DFT results

At the GLLB-SC level, rhombohedral BaTiO3 (-1.2% uniaxial strain along [1-100]) shows a calculated min. direct gap of 4.887 eV. In experiments on unstrained BaTiO3 (tetragonal, P4mm), the smallest direct gap is 3.05 eV (single crystal, 298 K, from k^2 extrapolation, optical absorption edge). According to DFT (PBEsol), columbite TiO2 (-1.5% uniaxial strain along [001], other dimensions held) has a frequency of the lowest Γ-point optical mode (negative values denote imaginary frequencies) of 153.3 cm-1. According to DFT (PBEsol), LiHP2O6 in R32 has a formation enthalpy of -1.61 eV per atom. According to DFT (PBE), trigonal Zn2NiO3 in P-3m1 has a unit-cell parameter a of 3.039 Å, a unit-cell edge length c of 7.406 Å, a ρ_calc of 6.655 g/cm3, a mean nearest-neighbour (NN) spacing of 2.140 Å, a shortest Zn–neighbor distance in the first coordination shell of 2.154 Å and a maximum distance from Zn to its first-shell neighbors of 2.159 Å. According to DFT (PBEsol), Rb2MoO4 in C2/m (+0.75% uniaxial strain along [100]) has a calculated VBM–CBM gap of 4.42 eV. At the PET-OMat-S (machine-learned potential) level, CoPd3AgCd3 in P4mm (remark: without LO-TO splitting) shows a highest optical phonon frequency at Γ of 181 cm-1. According to PET-MAD-S 1.6 (machine-learned potential), orthorhombic IrPtSi2 in Pmc2_1 (+5.4% shear strain between [010] and [100]) has an E_strained − E_unstrained of 16.66 meV per atom and a shearing stress of 6.680 GPa. At the SevenNet-l3i5 (machine-learned potential) level, cubic RbZnF3 (+1% biaxial strain in the (111) plane) shows an E_strained − E_unstrained of 1.144 meV per atom and a half-trace of the in-plane stress tensor (compression negative) of 1.236 GPa. At the MACE-MPA-0 (machine-learned potential) level, calcite-type AlBO3 shows a volume of 8.2 Å^3/atom. Measurements on AlBO3 (R-3c) find a volume of 7.91 Å³/atom (diffraction). At the PBE+U level, tetragonal Eu2Ru5Ga9 in I4/mmm shows a highest spin magnetic moment among all atomic sites of 6.680 μB. At the DFT (PBE) level, rhombohedral Y3LuO6 in R3 (+2.4% biaxial strain in the (0001) plane) shows an average electron effective mass of 0.48 m_e. According to DFT (PBE), orthorhombic tridymite (SiO2) in C222_1 (-1% uniaxial strain along [100]) has a volume of 15.5 Å^3/atom. Experimentally, unstrained SiO2 (C2221) has a volume of 15.08 Å³/atom (diffraction).